{"formula": "tetragonal N2NaTa", "sg": "I-42d", "xc": "SCAN", "formation energy [eV atom⁻¹]": -1.11}
{"formula": "tetragonal Al2GeMgN4", "sg": "I-42m", "xc": "PET-MAD-S 1.6 (machine-learned potential)", "compression modulus [GPa]": 183}
{"formula": "orthorhombic AuW5", "sg": "Cmmm", "xc": "PET-MAD-S 1.6 (machine-learned potential)", "minimum optical phonon frequency ω_min at the Γ point (imaginary modes negative) [cm^-1]": 28.91}
{"formula": "monoclinic Al4S3Se", "sg": "Cm", "xc": "HSE06+D3(BJ)", "formation energy [eV atom⁻¹]": -0.97}
{"formula": "cubic Ba2AlNbO6 (barium aluminum niobate)", "sg": "Fm-3m", "case": "-2.4% [111] uniaxial strain", "xc": "DFT (r2SCAN)", "calculated direct band gap [eV]": 3.370}
{"formula": "tetragonal CaGaGePt2", "sg": "I4mm", "xc": "r2SCAN+D3(BJ)", "volume [Å^3/atom]": 18.2}
{"formula": "trigonal selenium", "sg": "P3_121", "case": "shear strain of +2.25% between the [0001] and [1-100] directions", "xc": "GW (G0W0 from HSE06)", "calculated bandgap energy [eV]": 1.82, "measured": "unstrained Se (hexagonal selenium, P3121): band gap = 1.8 eV (quoted experimental value)"}
{"formula": "rhombohedral AgBa2", "sg": "R-3m", "xc": "DFT (r2SCAN)", "formation energy [eV atom⁻¹]": -0.12}
{"formula": "Nb4CuIn", "sg": "I422", "xc": "DFT (r2SCAN)", "minimum optical phonon frequency ω_min at the Γ point (imaginary modes negative) [cm^-1]": 67.33}
{"formula": "cubic CGaGd3", "sg": "Pm-3m", "xc": "PBEsol+U", "DOS within ~0.2 eV of EF [states/eV per atom]": 0.587, "spin polarisation near the Fermi level [%]": -26.46, "largest atomic spin magnetic moment [Bohr magnetons]": 6.913}
{"formula": "hexagonal Cu2ScSn3", "sg": "P6/mmm", "xc": "PET-OMat-S (machine-learned potential)", "volume [Å^3/atom]": 22.1}
{"formula": "tetragonal Mo8W", "sg": "I4/mmm", "case": "ε_biax = +3.6% in the (100) plane", "xc": "EAM (force field)", "volume [Å^3/atom]": 16.4}
{"formula": "rhombohedral Al2Ga3P2Sb3", "sg": "R3m", "xc": "DFT (r2SCAN)", "volume [Å^3/atom]": 25.3}
{"formula": "Hg2Cd3S2Te3", "sg": "R3m", "xc": "Stillinger-Weber (force field)", "G_VRH [GPa]": 21.10, "Young's modulus (Voigt–Reuss–Hill average) [GPa]": 55.35, "elastic modulus C11 [GPa]": 77.84, "elastic modulus C12 [GPa]": 34.62, "elastic modulus C13 [GPa]": 32.63, "elastic modulus C33 [GPa]": 84.88}
{"formula": "monoclinic Cu2STe2", "sg": "C2/m", "xc": "hybrid DFT (HSE06)", "DOS within ~0.2 eV of EF [states/eV per atom]": 0.269}
{"formula": "orthorhombic Co2Si2TaTi", "sg": "Amm2", "xc": "DFT (r2SCAN)", "a-axis length [angstrom]": 3.827, "unit-cell edge length b [angstrom]": 3.208, "lattice constant c [angstrom]": 12.66, "theoretical density [g/cm^3]": 8.606, "average nearest-neighbor distance ⟨dNN⟩ [angstrom]": 2.427, "shortest Co–X distance (X in the first shell) [angstrom]": 2.359}
{"formula": "tetragonal Fe4Ir", "sg": "I4/m", "xc": "SevenNet-0 (machine-learned potential)", "G_VRH [GPa]": 48.32, "Young's modulus (Voigt–Reuss–Hill average) [GPa]": 132.2, "elastic modulus C11 [GPa]": 216.3, "elastic modulus C12 [GPa]": 109.3, "elastic modulus C13 [GPa]": 170.5, "elastic modulus C33 [GPa]": 218.3}
{"formula": "tetragonal HI2Tl", "sg": "I4/mcm", "xc": "DFT (r2SCAN)", "mean electronic dielectric constant ε∞": 5.042, "static refractive index n(0) averaged over directions": 2.245}
{"formula": "cubic La3OSn", "sg": "Pm-3m", "xc": "DFT (r2SCAN)", "remark": "without LO-TO splitting", "highest-frequency Γ mode without LO–TO splitting [cm^-1]": 341}
{"formula": "Ta2Hf5", "sg": "I4/mmm", "xc": "LAK", "remark": "doubtful: it includes the strain energy of another functional's geometry", "formation energy [eV atom⁻¹]": 0.15}
{"formula": "zinc-blende gallium phosphide", "sg": "F-43m", "xc": "PET-OMAD-S (machine-learned potential)", "compression modulus [GPa]": 78, "measured": "bulk modulus = 91.43 GPa"}
{"formula": "vanadium aluminum carbide MAX phase", "case": "-3% [11-20] uniaxial strain, lateral dimensions fixed", "xc": "hybrid DFT (HSE06)", "DOS within ~0.2 eV of EF [states/eV per atom]": 0.392, "strain-induced change in total energy [meV atom⁻¹]": 12.03, "stress along the uniaxial loading direction (positive for tension) [GPa]": -11.46}
{"formula": "Cu2AlGa3O8", "sg": "R-3m", "xc": "MACE-MPA-0 (machine-learned potential)", "minimum optical phonon frequency ω_min at the Γ point (imaginary modes negative) [cm^-1]": 112.9}
{"formula": "tetragonal Ca5Se4Te", "sg": "I4/m", "xc": "B1WC", "calculated bandgap energy [eV]": 2.78}
{"formula": "Sc3Hf2ZrRu6", "sg": "Immm", "xc": "DFT (r2SCAN)", "volume [Å^3/atom]": 16.6}
{"formula": "ScIr2In", "sg": "Fm-3m", "xc": "PET-OMAD-S (machine-learned potential)", "remark": "without LO-TO splitting", "highest-frequency Γ mode without LO–TO splitting [cm^-1]": 253}
{"formula": "orthorhombic MoNb4Ta", "sg": "Cmmm", "xc": "DFT (r2SCAN)", "remark": "without LO-TO splitting", "highest-frequency Γ mode without LO–TO splitting [cm^-1]": 232}
{"formula": "rhombohedral CsI6LaLi2", "sg": "R3", "xc": "DFT-PBEsol", "formation energy [eV atom⁻¹]": -1.56}
{"formula": "trigonal NbS2Se2Sn", "sg": "P-3m1", "xc": "r2SCAN+D3(BJ)", "minimum optical phonon frequency ω_min at the Γ point (imaginary modes negative) [cm^-1]": 28.98}
{"formula": "monoclinic AlIn2P2Se2", "sg": "C2/m", "xc": "SCAN", "DOS within ~0.2 eV of EF [states/eV per atom]": 0.384}
{"formula": "trigonal Al10TaW", "sg": "P312", "xc": "PET-OMat-S (machine-learned potential)", "elastic modulus C44 [GPa]": 104.2, "isotropic Poisson ratio (VRH)": 0.183, "polycrystalline P-wave velocity [km s⁻¹]": 6.468, "transverse sound velocity vt of the polycrystalline aggregate [km s⁻¹]": 4.028, "elastic Debye temperature θD [K]": 526.2}
{"formula": "La2SH4", "sg": "R-3m", "xc": "TM", "calculated direct band gap [eV]": 2.168}